When the (031) surface of V6Si5 (space group Ibam) is calculated with PBEsol, the surface energy is 2.53 J/m².

When tetragonal Ge1 Mo1 Si1 (space group #129) is calculated with r2SCAN, the energy of formation is -0.27 eV per atom.

Measurements on Eu2 Ge1 (Pnma) find a volume of 31.35 Å³/atom (diffraction). When orthorhombic Eu2 Ge1 (space group #62) is calculated with r2SCAN, the volume is 29.6 Å³ per atom.

We ran r2SCAN on Ni in an interstitial position (Ni_i) in orthorhombic Hg1 O3 Zn2 (space group #43) and found that its volume that one added Ni atom takes up is 14.6 Å³ and its change of the cell's net moment with one Ni atom added is 1.74 μB.

We ran r2SCAN on orthorhombic Rb2 Sb4 Zn5 (space group #63) and found that its energy of formation is -0.31 eV per atom.

When the (11-20) facet of rhombohedral Ca17 O27 Sn1 Sr9 (space group #160) is calculated with r2SCAN, the surface energy is 1.04 J/m².

We ran r2SCAN on the (100) facet of orthorhombic Cu2 I3 Rb1 (space group #62) and found that its ionization potential is 4.56 eV.

We ran r2SCAN on the (001) surface of Pt2Ga (space group Pmma) and found that its surface energy is 1.67 J/m².

We ran r2SCAN+rVV10 on the (001) facet of monoclinic As2 Cr1 Cu1 Se6 (space group #5) and found that its ionization potential is 5.32 eV.

When the (011) facet of orthorhombic Ca2 In1 N1 (space group #63) is calculated with LDA, the surface energy is 0.84 J/m².

When the (012) facet of orthorhombic Ge1 Nb1 Rh1 (space group #62) is calculated with r2SCAN, the surface energy is 2.20 J/m².

When tetragonal As1 O8 Pr2 V1 (space group #119) is calculated with HSE06 (remark: 4f levels left out), the theoretical least direct gap is 5.09 eV and the theoretical band gap with spin-orbit coupling is 5.08 eV.

When orthorhombic Gd2 O5 Sn1 (space group #62) is calculated with r2SCAN, the theoretical least direct gap is 3.35 eV.

When the (10-12) facet of trigonal Ca5 Nb4 O15 (space group #164) is calculated with r2SCAN+rVV10 (remark: perhaps lowered by a distortion), the surface energy is 1.09 J/m².

We ran r2SCAN on the (110) facet of cubic Mo3 Ni1 (space group #223) (spin polarisation off) and found that its surface energy is 3.08 J/m².

We ran r2SCAN on In2Hf5N3 (space group R-3m) and found that its bulk modulus is 172 GPa.

When trigonal Bi1 In2 Te3 (space group #164) is calculated with RPBE (remark: relaxed again to a volume 11% larger than its try's), the adsorption energy of H less that of OH by RPBE is -0.05 eV.

We ran r2SCAN on the (130) facet of orthorhombic Ag1 S2 Y4 (space group #63) and found that its surface energy is 0.90 J/m².

When a dilute Ni solute in Hf2SnN MAX phase (space group P63/mmc) is calculated with r2SCAN, the heat of solution of Ni is -0.10 eV, the heat of solution of Ni at saturation is 1.16 eV and the change of volume by one atom of Ni is -6.7 Å³.

We ran r2SCAN on monoclinic C2 Hf3 O1 (space group #12) and found that its volume is 12.3 Å³ per atom.

When Ba2ReN3 (space group Cmce) is calculated with r2SCAN, the density is 7.19 g/cm³, the energy above competing phases is 75 meV/atom, the cohesive energy is 5.15 eV/atom and the states at Fermi level is 0.39 per eV per atom.

When a neutral Pr monovacancy (V_Pr) in tetragonal Ir2 Pr1 Si1 (space group #141) is calculated with r2SCAN (remark: 4f moments left out), the change of the net moment by a vacancy is 0.00 μB.

We ran r2SCAN on the (211) surface of C16 Zr2Ni (space group I4/mcm) (no spin) and found that its work function is 3.91 eV.

We ran r2SCAN+rVV10 on monoclinic Co4 Pt1 (space group #11) and found that its largest atomic moment is 2.02 μB, its magnetisation is 1.57 T, its size of the spin polarisation at Fermi level is 65 % and its lead of parallel spins over the best other order is 121 meV per magnetic atom.

When hexagonal Ni5 Si3 (space group #193) is calculated with r2SCAN, the volume is 11.1 Å³ per atom.

We ran r2SCAN+rVV10 on the (10-2) facet of monoclinic Br4 Ge1 Mg1 (space group #10) and found that its surface energy is 0.20 J/m².

When ZrMo2 (Fd-3m) is measured, the volume is 18.20 Å³/atom (diffraction). We ran r2SCAN on C15 ZrMo2 (space group #227) and found that its volume is 18.3 Å³ per atom.

When tetragonal La2 Pb1 Te4 (space group #122) is calculated with r2SCAN, the energy of the cheapest swap of two unlike atoms is -0.13 eV.

We ran LDA on triclinic Bi1 Hg8 (space group #2) and found that its shear modulus is 8 GPa and its Young's modulus is 22 GPa.

We ran r2SCAN on trigonal Ba24 Hf5 Mo1 O36 (space group #147) and found that its shear modulus is 39 GPa and its Young's modulus is 101 GPa.

We ran r2SCAN with the RPA's correction on a neutral Al monovacancy (V_Al) in tetragonal CuAlTe2 (copper aluminum ditelluride) (space group #122) and found that its energy of a vacancy of Al with the RPA's correction is 3.21 eV.

When a dilute Fe solute in PtGe2 (space group Pnnm) is calculated with r2SCAN, the heat of solution of Fe is 0.54 eV, the heat of solution of Fe at saturation is 0.64 eV, the change of volume by one atom of Fe is -2.1 Å³ and the binding energy of Fe with a vacancy is 0.19 eV.